Computed values

rock-salt germanium selenide, at p = 2 GPa by vdW-DF => atomic volume 24 Å3/atom; vs experiment: GeSe (Pnma) at ambient pressure: volume = 22.91 Å³/atom (diffraction)
YPt5As (P4/mmm, No. 123) by DFT (PBEsol) => atomic volume 17 Å3/atom
ScMoN2 (R-3m, No. 166) by r2SCAN meta-GGA => atomic volume 11 Å3/atom
Cr5Ir (P4/mmm), -3% biaxial strain in the (100) plane by PET-OMat-S (machine-learned potential) => atomic volume 12 Å3/atom